GLLB-SC run on tetragonal perovskite BaTiO3, -4.5% uniaxial strain along [001], other dimensions held finished: directionally averaged hole effective mass (harmonic mean) = 1.363 m₀
AM05 run on TaAg3 in Pm-3m, +1.5% uniaxial strain along [111] (remark: doubtful) finished: E_strain = 1.657 meV/atom
r2SCAN meta-GGA run on Cu2S in Pn-3m, +1.5% biaxial strain in the (001) plane finished: E_strain = 0.205 meV/atom, mean biaxial stress (tension positive) = 0.119 GPa
PET-MAD-S 1.6 (machine-learned potential) run on In3AlB2P6 in Cm finished: B0 = 84 GPa
DFT (PBEsol) run on Ce2YScO6 in P3m1, at 6 GPa finished: volumetric change = -3.999 %
DFT (PBEsol) run on CrPbO4 in Cmmm, +1% biaxial strain in the (001) plane finished: lattice parameter a = 6.742 Å, b = 6.789 Å, lattice constant c = 3.111 Å, ρ_calc = 7.537 g/cm3, nearest-neighbor distance averaged over all atoms = 1.955 Å, shortest Pb–neighbor distance in the first coordination shell = 2.138 Å [expt.: unstrained CrPbO4 (monoclinic, P21/c): density = 6.12 g/cm³ (288 K)]
DFT (PBE) run on Li2VNbO6 in R-3 (remark: doubtful) finished: effective mass of electrons = 0.57 m₀
PBE+U run on FeNi4Ag3O8 in C2/m finished: net spin moment = 0.13 μB per atom
DFT (PBEsol) run on Ti4Ru5Ni in P4/mmm, -1.5% biaxial strain in the (110) plane finished: mean atomic volume = 13.5 A^3/atom
GFN1-xTB (tight binding) run on fcc Ag finished: longitudinal wave velocity of the polycrystalline aggregate = 3.876 km/s, aggregate shear-wave velocity VS = 1.526 km/s, Debye temperature from elastic constants = 193.2 K [expt.: longitudinal speed of sound = 3.7 km/s (isotropic material), transverse speed of sound = 1.61 km/s (polycrystal, 295 K), Debye temperature = 225 K (fcc)]
GFN1-xTB (tight binding) run on 21R-SiC in R3m, +0.75% uniaxial strain along [0001] finished: directionally averaged hole effective mass (harmonic mean) = 0.910 m₀ [expt.: unstrained SiC (6H, P63mc): hole mass = 1 m_e]
DFT (PBE) run on Ga2S2Te in I41md finished: formation energy from the elements = -0.57 eV per atom
PET-OMat-S (machine-learned potential) run on AgPd2Ge in Fm-3m finished: elastic stiffness c11 = 121.8 GPa, elastic stiffness c12 = 126.4 GPa, elastic stiffness c44 = 4.14 GPa
PET-OMAD-S+D3(BJ) (machine-learned potential) run on Al2SeS in P-6m2, -1.2% biaxial strain in the (0001) plane finished: E_strain = 2.501 meV/atom, mean biaxial stress (tension positive) = -1.563 GPa
DFT (PBE) run on Sn2PtS4Se2, sheet (remark: without LO-TO splitting) finished: ω_max(Γ) = 314 cm⁻¹
GW (G₀W₀@PBE) run on AlBN2 in R3m, -1% biaxial strain in the (0001) plane finished: theoretical E_gap = 4.56 eV